Simulation summary

## 1T-hafnium(IV) sulfide(0001) surface
band alignment in G0W0 (on r²SCAN's bands) results
IP (G0W0): 7.27 eV
electron affinity χ at the G_0W_0 level: 5.05 eV

## CaMg2Sb2(10-11) surface in P-3m1, trigonal
band alignment in G0W0 (on r²SCAN's bands) results
IP (G0W0): 4.55 eV
G0W0 electron affinity of the most stable surface: 2.70 eV

## wurtzite lithium chloride(10-10) surface
band alignment in G0W0 (on r²SCAN's bands) results
IP (G0W0): 10.17 eV
G0W0 electron affinity of the most stable surface: 0.75 eV

## CdGa4As4S(01-120) surface in R3m, rhombohedral
band alignment in G0W0 (on r²SCAN's bands) results
IP (G0W0): 5.84 eV
electron affinity χ at the G_0W_0 level: 4.64 eV
G0W0 driving force for photocatalytic hydrogen evolution at pH 7: -0.62 eV
OER overpotential χ(O₂) supplied by the G₀W₀ valence band edge at pH 7: 0.59 eV
lower of the G0W0 driving forces for HER and OER on the most stable facet at pH 7: -0.62 eV

## HfOS in P213, (111) surface
band alignment in G0W0 (on r²SCAN's bands) results
remark: from the mean of two faces 0.7 eV apart
IP (G0W0): 7.78 eV
G0W0 electron affinity of the most stable surface: 3.43 eV

## Ga2GeTe(110) surface in I-42d, tetragonal
band alignment in G0W0 (on r²SCAN's bands) results
IP (G0W0): 5.38 eV
G0W0 electron affinity of the most stable surface: 4.20 eV

## calcium-ferrite-type CaGa2O4(101) surface
band alignment in G0W0 (on r²SCAN's bands) results
IP (G0W0): 8.99 eV
electron affinity χ at the G_0W_0 level: 3.21 eV

## CdSiN2 in Pna21, (100) surface
band alignment in G0W0 (on r²SCAN's bands) results
IP (G0W0): 6.56 eV
electron affinity χ at the G_0W_0 level: 3.47 eV
G0W0 driving force for photocatalytic hydrogen evolution at pH 7: 0.56 eV
OER overpotential χ(O₂) supplied by the G₀W₀ valence band edge at pH 7: 1.30 eV
lower of the G0W0 driving forces for HER and OER on the most stable facet at pH 7: 0.56 eV

## olivine cadmium orthogermanate(100) surface, atoms: as cut
G0W0@r²SCAN, with the vacuum from r²SCAN results
IP (G0W0): 6.22 eV
electron affinity χ at the G_0W_0 level: 2.97 eV

## CdAlSbTe(11-20) surface in R3m, rhombohedral, against: CdTe
band alignment in G0W0 (on r²SCAN's bands) results
IP (G0W0): 5.88 eV
G0W0 conduction band offset relative to CdTe: 0.62 eV
G0W0 valence band offset (hole barrier) from CdTe: -0.41 eV
G0W0 limiting barrier height from CdTe: -0.41 eV

## orthorhombic CaZrO3 in Pnma, (010) surface
band alignment in G0W0 (on r²SCAN's bands) results
remark: from the mean of two faces 1.3 eV apart; about 1.2 eV more on a face of like energy
IP (G0W0): 6.85 eV
electron affinity χ at the G_0W_0 level: 0.54 eV
G0W0 valence band offset (hole barrier) from rutile TiO2: -1.33 eV
minimum band offset relative to rutile TiO2 (G0W0): -1.33 eV

## ordered Hg0.5Cd0.5Se0.5S0.5(01-18) surface in R3m, rhombohedral
band alignment in G0W0 (on r²SCAN's bands) results
IP (G0W0): 6.24 eV
electron affinity χ at the G_0W_0 level: 5.62 eV

## bismuth tungsten oxide (Bi2WO6) in Aea2, orthorhombic, (010) face, against: GaAs
band alignment in G0W0 (on r²SCAN's bands) results
IP (G0W0): 8.37 eV
electron affinity χ at the G_0W_0 level: 4.94 eV
G0W0 conduction band offset relative to GaAs: -0.78 eV
G0W0 valence band offset (hole barrier) from GaAs: 2.64 eV
G0W0 limiting barrier height from GaAs: -0.78 eV

## Mg5HgO6(10-1) surface in C2/m, monoclinic, atoms: as cut
G0W0@r²SCAN, with the vacuum from r²SCAN results
IP (G0W0): 5.70 eV
electron affinity χ at the G_0W_0 level: 1.77 eV

## terbium sesquitelluride (Tb2Te3) in Fddd, orthorhombic, (010) face
band alignment in G0W0 (on r²SCAN's bands) results
remark: 4f levels left out
IP (G0W0): 5.93 eV
G0W0 electron affinity of the most stable surface: 4.32 eV

## BaMg2P2 in P-3m1, (11-20) surface
band alignment in G0W0 (on r²SCAN's bands) results
IP (G0W0): 4.91 eV
electron affinity χ at the G_0W_0 level: 2.77 eV

## cubic zinc(II) sulfide(110) surface
band alignment in G0W0 (on r²SCAN's bands) results
IP (G0W0): 7.31 eV
G0W0 electron affinity of the most stable surface: 3.53 eV
experiment: ionisation energy 7.5 eV ((110) face, photoemission), electron affinity 3.8 eV ((110) face, photoemission ionisation energy minus band gap)

## K2MgGeTe4(110) surface in I-42m, tetragonal
band alignment in G0W0 (on r²SCAN's bands) results
remark: about 2.2 eV more on a face of like energy
IP (G0W0): 4.33 eV
G0W0 electron affinity of the most stable surface: 2.62 eV

## yttrium vanadate (YVO4) in I4_1/amd, tetragonal, (100) face, against: water
G0W0@r²SCAN, with the vacuum from r²SCAN results
IP (G0W0): 9.00 eV
electron affinity χ at the G_0W_0 level: 3.79 eV

## tetragonal strontium molybdate(VI), (001) face
band alignment in G0W0 (on r²SCAN's bands) results
IP (G0W0): 8.65 eV
G0W0 electron affinity of the most stable surface: 2.47 eV

## disodium tetratellurite (Na2Te4O9) in P-1, triclinic, (010) face
band alignment in G0W0 (on r²SCAN's bands) results
IP (G0W0): 7.34 eV
G0W0 electron affinity of the most stable surface: 2.53 eV

## SrEr2O4 in Pnma, (010) surface, atoms: as cut, against: water
band alignment in G0W0 (on r²SCAN's bands) results
remark: 4f levels left out
IP (G0W0): 6.15 eV
electron affinity χ at the G_0W_0 level: -0.02 eV
G0W0 driving force for photocatalytic hydrogen evolution at pH 7: 4.05 eV
OER overpotential χ(O₂) supplied by the G₀W₀ valence band edge at pH 7: 0.89 eV
minimum band-edge margin for straddling the water redox potentials at neutral pH at the G₀W₀ level: 0.89 eV

## K2Pb2O3(110) surface in I2_13, cubic
band alignment in G0W0 (on r²SCAN's bands) results
IP (G0W0): 5.05 eV
electron affinity χ at the G_0W_0 level: 2.14 eV

## BaSrMgTeO6(111) surface in F-43m, cubic
G0W0@r²SCAN, with the vacuum from r²SCAN results
remark: from the mean of two faces 0.5 eV apart
IP (G0W0): 5.78 eV
electron affinity χ at the G_0W_0 level: 0.70 eV